| Compound | Space group | Case | lab value | Method | Remark | net magnetic moment μ [μB per atom] |
|---|---|---|---|---|---|---|
| Sb1 Se4 V1 | P-6m2 | (0001) plane strained biaxially by +2%, remaining dimensions unchanged | - | PBE+D3(BJ) | - | 0.16 |
| Ni | Fm-3m | - | saturation moment per atom 0.61 μB (fcc, 298 K) | DFT-LDA | - | 0.58 |
| Co1 Fe1 Pt1 | I4mm | using the FeCoNi cell parameters | - | DFT (PBE) | - | 1.46 |
| Dy1 Hf2 Zr1 | Pmm2 | - | - | r2SCAN meta-GGA | - | 1.27 |
| Ge2MoCrTe6 | - | sheet, +0.5% uniaxial strain in its plane, at right angles to a shortest lattice vector | - | rVV10 | - | 0.60 |
| Au20 Ba5 Eu1 Zn2 | Pmm2 | - | - | PBE+U | - | 0.25 |
| Ag1 Cr1 Te2 | R3m | under biaxial strain of +3% in the (0001) plane | - | revPBE+U | - | 0.76 |
| Ge3 Mn1 Te4 | Cmmm | - | - | DFT (PBE) | - | 0.62 |
| N4 Ta2 V1 Zr1 | Cmmm | at p = 3 GPa | - | WC | doubtful | 0.01 |
| CsCl-type FeAl | - | (110) plane strained biaxially by +2%, remaining dimensions unchanged | - | DFT (PBE) | - | 0.36 |
| HfTi2NbO8 | Cmmm | - | - | r2SCAN meta-GGA | - | 0.08 |
| Co5 Fe6 Ni1 | Cmmm | (001) plane strained biaxially by +1%, remaining dimensions unchanged | - | r2SCAN meta-GGA | - | 2.36 |
| Cr1 O4 W1 | Cmmm | +1% [001] uniaxial strain | - | RPBE | - | 0.00 |
| Mn1 Pt1 | P4/mmm | +3% [001] uniaxial strain | - | DFT (PBEsol) | - | 0.00 |
| ordered MnSe0.5Te0.5 | P-6m2 | - | - | DFT-LDA | - | 0.00 |
| B2 Fe3 Ni1 | Fmm2 | under biaxial strain of +2% in the (001) plane | - | WC | - | 0.90 |
| Ti3VO8 | Cm | - | - | DFT (PBE) | - | 0.08 |
| Hf1 S1 Se3 V1 | P3m1 | FM ordering | - | r2SCAN meta-GGA | - | 0.18 |
| C1 Mn2 Re1 Sn1 | P4/mmm | (001) plane strained biaxially by +1%, remaining dimensions unchanged | - | SCAN | - | 1.03 |
| CsPtFeF5 | Imma | - | - | r2SCAN meta-GGA | - | 0.00 |
| Ni2In-type MnCoGe | - | - | saturation moment per atom 0.9 μB (Ni2In type) | DFT (PBE) | - | 1.03 |
| Li1 Mn3 Ni2 O8 | Imm2 | - | - | r2SCAN meta-GGA | - | 1.00 |
| MnNiAs2S6 | C2 | - | - | rev-vdW-DF2 | - | 0.11 |
| Ag1 S2 V1 | C2/m | using the AgCrS2 cell parameters | - | DFT (PBEsol) | - | 0.00 |
| Ni3 Ti1 | Pm-3m | using the TiPt3 cell parameters | - | DFT (PBEsol) | - | 0.00 |
| As2 Mn2 O8 Sr1 | R-3 | - | - | PBE+U | - | 0.00 |
| stannite Cu2MnSnS4 | - | - | saturation moment per atom 0.5875 μB (in a saturating field, 1.4 K, vibrating-sample magnetometry) | SCAN | - | 0.62 |
| CoMnP | P-62m | started as Amm2 | CoMnP (Pnma): saturation moment per atom 1.01 μB (powder, magnetization) | DFT (PBE) | - | 0.96 |
| Ni1 Si1 V1 | F-43m | - | - | PBE+SOC | - | 0.31 |
| Cs3MnBr5 | I4/mcm | - | - | DFT (PBEsol) | - | 0.56 |
| Fe1 Ge2 | Fmmm | at p = 20 GPa | - | RPBE | - | 0.00 |
| TiNiSi-type MnNiSi | - | - | saturation moment per atom 0.8733 μB (saturation magnetization) | DFT (PBE) | - | 0.94 |